crystal; space group; measured; method; remark; ΔH_f [eV/atom]
Ag3Al2GaS6; P31m; -; PET-OMAD-S (machine-learned potential); -; -0.62
Sr4MgZnSbAs3; Cm; -; DFT (r2SCAN); -; -1.17
Ag2MnSbSe4; Pmn2_1; -; MACE-MPA-0 (machine-learned potential); -; -0.22
Rb2SiH5F; I4mm; -; DFT (LDA); doubtful: it includes the strain energy of another functional's geometry; -0.82
ceria (CeO2); -; formation enthalpy = -1084 kJ/mol (298 K); SevenNet-l3i5+D3(BJ) (machine-learned potential); -; -3.50
Ru-Ir-Co compound RuIr2Co2; P-3m1; -; mBEEF; doubtful: it includes the strain energy of another functional's geometry; 0.00
cesium rubidium bismuth sulfide (CsRbBi2S4); C2; -; DFT (LDA); doubtful: it includes the strain energy of another functional's geometry; -0.79
Fe-Pt-Cu compound FePtCu; Imm2; -; AM05; doubtful: it includes the strain energy of another functional's geometry; -0.11
La4PtPd3; Pmm2; -; SOGGA; -; -0.81
Mg2AgAuO4; Cmmm; -; DFT (PBEsol); -; -1.42
CsPbInBr6; P312; -; DFT (PBEsol); -; -1.23
SrAuP; Pmmm; -; DFT (LDA); doubtful: it includes the strain energy of another functional's geometry; -0.89
Mn-Co-Ni compound Mn4Co3Ni; P4/mmm; -; r2SCAN+rVV10; doubtful: it includes the strain energy of another functional's geometry; -0.22
orthorhombic barium orthosilicate; Pnma; formation enthalpy = -2297 kJ/mol (298 K, calorimetry); SevenNet-l3i5 (machine-learned potential); -; -2.98
Ga3Al5As6Sb2; R3m; -; DFT (PBEsol); -; -0.29
Rh-Co compound RhCo4; P-6m2; -; DFT (LDA); doubtful: it includes the strain energy of another functional's geometry; 0.11
barium hafnium zirconium oxide (Ba2Hf2ZrO8); C2/m; -; DFT (r2SCAN); -; -3.65
Ti4Pt4AlInSb2; I-4; -; vdW-DF2; doubtful: it includes the strain energy of another functional's geometry; -0.60
Ca-Mg-La-Pt compound Ca3MgLa2Pt4; C222; -; revTPSS; doubtful: it includes the strain energy of another functional's geometry; -0.62
barium strontium iridium oxide (BaSr2IrO6); C2/m; -; DFT (LDA); doubtful: it includes the strain energy of another functional's geometry; -2.43
YSc2ZrSb2; I4mm; -; r2SCAN+SOC; doubtful: it includes the strain energy of another functional's geometry; -0.86
V11Fe; Immm; -; hybrid DFT (HSE06); doubtful: it includes the strain energy of another functional's geometry; 0.04
zirconium vanadium nitride (Zr2VN2); C2/m; -; MS-PBEl; doubtful: it includes the strain energy of another functional's geometry; -1.33
InGa2Al3Sb4P2; P1; -; vdW-DF2; doubtful: it includes the strain energy of another functional's geometry; -0.24